First-principles data

Task: estimate the PET-OMAD-S (machine-learned potential) result for Cu<sub>3</sub>GaO<sub>6</sub>Sc<sub>2</sub> (space group No. 12).
Answer: volume per atom 12.0 Å³/atom

Q: What does DFT (PBEsol) give for Al<sub>2</sub>CoRu (space group No. 123)?
A: The volume per atom is 12.3 Å³/atom.

Experiment gives Ga4Sr (I4/mmm) a volume of 21.19 Å³/atom (diffraction).
Q: What does DFT (r2SCAN) give for Ga<sub>4</sub>Sr (space group No. 139)?
A: The volume per atom is 20.9 Å³/atom.

Measurements on BAs (F-43m) find a volume of 13.63 Å³/atom (diffraction).
Task: estimate the DFT (PBEsol) result for cubic boron arsenide.
Answer: volume per atom 13.6 Å³/atom

As measured, NbB (Cmcm) has a volume of 11.39 Å³/atom (diffraction).
Task: estimate the RPBE result for CrB-type niobium monoboride.
Answer: volume per atom 11.6 Å³/atom

In experiments on unstrained ZnSe (F-43m), the volume is 22.76 Å³/atom (diffraction).
Q: What does Stillinger-Weber (force field) give for sphalerite zinc selenide (+2% isotropic strain within the (111) plane)?
A: The volume per atom is 23.3 Å³/atom.

Measurements on LaS (Fm-3m) at ambient pressure find a volume of 24.24 Å³/atom (diffraction).
Task: estimate the PET-OMAD-S (machine-learned potential) result for rock-salt lanthanum monosulfide (space group No. 225) (at 0.5 GPa).
Answer: volume per atom 24.6 Å³/atom

Measurements on unstrained AlAs (F-43m) find a volume of 22.67 Å³/atom (diffraction).
Q: What does GFN1-xTB (tight binding) give for zinc-blende aluminum arsenide (-3% strain applied along the [110] axis)?
A: The volume per atom is 21.4 Å³/atom.

Q: What does DFT (PBE) give for AgTi<sub>2</sub> (space group No. 139) (-1.5% isotropic strain within the (001) plane)?
A: The volume per atom is 17.3 Å³/atom.

As measured, CaCl2 (Pnnm) has a volume of 28.09 Å³/atom (diffraction).
Q: What does DFT (PBEsol) give for hydrophilite (calcium chloride)?
A: The volume per atom is 27.4 Å³/atom.

In experiments on NbN (P-6m2), the volume is 10.44 Å³/atom (diffraction).
Q: What does DFT-LDA give for WC-type niobium nitride (space group No. 187)?
A: The volume per atom is 10.5 Å³/atom.

In the lab, unstrained WC (P-6m2) shows a volume of 10.38 Å³/atom (300 K, diffraction).
Task: estimate the revPBE result for hexagonal WC (space group P-6m2) (+2.25% biaxial strain in the (10-10) plane).
Answer: volume per atom 11.0 Å³/atom

Measurements on AgBiS2 (P-3m1) find a volume of 22.79 Å³/atom (diffraction).
Task: estimate the optB88-vdW result for silver bismuth sulfide (space group No. 166).
Answer: volume per atom 23.1 Å³/atom

Q: What does DFT (PBEsol) give for TiRuAgGa (space group I-4m2)?
A: The volume per atom is 14.8 Å³/atom.

In experiments on unstrained RuAs2 (Pnnm), the volume is 16.61 Å³/atom (diffraction).
Task: estimate the DFT (PBEsol) result for marcasite-type ruthenium diarsenide (space group No. 58) (-1.5% isotropic strain within the (100) plane).
Answer: volume per atom 16.2 Å³/atom

Q: What does SevenNet-0 (machine-learned potential) give for AlGaP<sub>2</sub> (space group No. 115) (-2% isotropic strain within the (001) plane)?
A: The volume per atom is 20.5 Å³/atom.

In the lab, Cs2AgSbCl6 (Fm-3m) shows a volume of 30.32 Å³/atom (213 K, diffraction).
Task: estimate the WC result for Cs2AgSbCl6 double perovskite (space group Fm-3m).
Answer: volume per atom 29.2 Å³/atom

Experiment gives GaP (F-43m) a volume of 20.24 Å³/atom (diffraction).
Q: What does GFN1-xTB (tight binding) give for cubic gallium phosphide?
A: The volume per atom is 22.5 Å³/atom.

Task: estimate the DFT (PBE) result for OSr<sub>2</sub>Te (space group No. 123).
Answer: volume per atom 29.8 Å³/atom

Task: estimate the PBE+D3(BJ) result for MgO<sub>4</sub>Zn<sub>3</sub> (space group No. 215).
Answer: volume per atom 12.0 Å³/atom

As measured, NiAl (Pm-3m) has a volume of 11.96 Å³/atom (diffraction).
Task: estimate the SevenNet-0 (machine-learned potential) result for CsCl-type nickel monoaluminide.
Answer: volume per atom 12.0 Å³/atom

Measurements on GaHSiSr (P3m1) find a volume of 19.00 Å³/atom (diffraction).
Task: estimate the DFT-LDA result for GaHSiSr (space group No. 156).
Answer: volume per atom 17.4 Å³/atom

Task: estimate the PET-OMAD-S (machine-learned potential) result for TiMoN2 (space group P-6m2).
Answer: volume per atom 9.6 Å³/atom

Q: What does PET-OMAD-S (machine-learned potential) give for CdIn2 (space group Fm-3m)?
A: The volume per atom is 26.5 Å³/atom.